Computed values

| formula | symmetry | system | functional | remark | magnetization M [μ_B/atom] | experiment |
|---|---|---|---|---|---|---|
| WVSe₄ | - | atomically thin sheet, same cell size and shape as WMoSe₄ | GGA-PBEsol | - | 0.12 | - |
| RbTlMnO₄ | P1, triclinic | - | PBE+U | - | 0.14 | - |
| NaScVO₄ | Pmc2₁, orthorhombic | - | PBE+U | - | 0.14 | - |
| Mn₆SnBi | P6̄m2, hexagonal | (112̄0) biaxial strain, ε = -3% | LDA | - | 1.35 | - |
| HCrO2 | Pnma | - | GGA-PBE | - | 0.75 | - |
| Cr₂OSBr₂ | Pmm2, orthorhombic | - | LDA | - | 1.00 | - |
| CoCu | Pmm2 | +1.5% biaxial strain in the (001) plane, other dimensions held | GGA-PBE | - | 0.79 | - |
| Co₃RhAl₄ | Im3̄m, cubic | same cell size and shape as Ru₃RhAl₄ | GGA-PBE | - | 0.00 | - |
| ordered MnSb₀.₅As₀.₅ | P6̄m2, hexagonal | - | GGA-PBEsol | - | 1.35 | - |
| hexagonal FeGe | P6/mmm | - | GGA-PBEsol | - | 0.62 | FeGe (cubic B20, P213): saturation moment per atom = 0.5 μB |
| MnCoNi₆ | P4/mmm, tetragonal | (001) biaxial strain, ε = +1.6% | r²SCAN | - | 1.24 | - |
| LuFeCrO₄ | R3m, rhombohedral | +2.4% [0001] uniaxial strain | GGA-PBE | - | 1.07 | - |
| Hf₂Co₂₁C₆ | Fm3̄m, cubic | - | GGA-PBE | - | 0.62 | - |
| B2 NiMn | Pm-3m | at 1.5 GPa | GGA-PBE | - | 2.20 | - |
| Ce₂Li₃Ag | R3̄m, rhombohedral | - | WC | - | 0.37 | - |
| Pb₂FeNbO₆ | Fm3̄m, cubic | - | PBE+U | - | 0.00 | - |
| L10 iron platinum | P4/mmm, tetragonal | - | WC | - | 1.60 | net moment = 1.7 μB/atom |
| VSn3S6Se2 | P2/m | +0.8% biaxial strain in the (001) plane | LDA | - | 0.06 | - |
| VPtS₄ | P2/m, monoclinic | under 1 GPa pressure | r2SCAN+D3(BJ) | - | 0.20 | - |
| PtPdNi₂ | Pmmm, orthorhombic | - | GGA-PBE | - | 0.54 | - |
| BaCoC₂O₆ | C2/m, monoclinic | - | r²SCAN | - | 0.00 | - |
| LaNdFeO₄ | I4mm, tetragonal | - | GGA-PBEsol | - | 0.84 | - |
| CsCl-type CuZr | - | - | GGA-PBE | doubtful | 0.19 | - |
| Mn₃Fe₃GaGe | P4mm, tetragonal | (001) biaxial strain, ε = +2.25% | WC | - | 1.55 | - |